First-principles data

formula	space group	system	measured	functional	theoretical smallest direct gap [eV]
RbAg<sub>2</sub>SbS<sub>4</sub>	P3<sub>2</sub>21, trigonal	structure relaxed with r2SCAN+rVV10	-	HSE06 with spin-orbit coupling	1.84
LiEuPSe4	Ama2	-	band gap = 2.0 eV	DFT-HSE06	1.75